DFT results

## chalcostibite CuSbS2 (Pnma)
BLYP results
E_form: -0.25 eV atom⁻¹
measured: formation enthalpy -0.3288 eV/atom (powder, 298 K, EMF with a Cu+ solid electrolyte)

## Mg2Pb (Fm-3m)
r2SCANh results
E_form: -0.21 eV atom⁻¹
measured: formation enthalpy -52.72 kJ/mol (antifluorite, 300 K)

## wurtzite-stannite copper cadmium germanium sulfide
rVV10 results
E_form: -0.44 eV atom⁻¹

## B2 thallium bromide
HSE06+D3 results
E_form: -0.89 eV atom⁻¹
measured: formation enthalpy -41.2 kcal/mol (298 K)

## rhombohedral Bi2Se3 (R-3m)
MACE-MPA-0 (a learned potential that was trained on PBE), at its own relaxed structure and not DFT's results
E_form: -0.41 eV atom⁻¹
measured: formation enthalpy -33.45 kcal/mol (298 K, thermochemical measurement)

## trigonal lithium hexafluorozirconate
r2SCAN0 results
E_form: -3.79 eV atom⁻¹

## blue bronze K₃Mo₁₀O₃₀
r2SCAN+U results
E_form: -2.01 eV atom⁻¹

## body-centered tetragonal niobium dioxide (I4₁/a, No. 88)
DFT (PBEsol) results
E_form: -2.62 eV atom⁻¹
measured: formation enthalpy -790 kJ/mol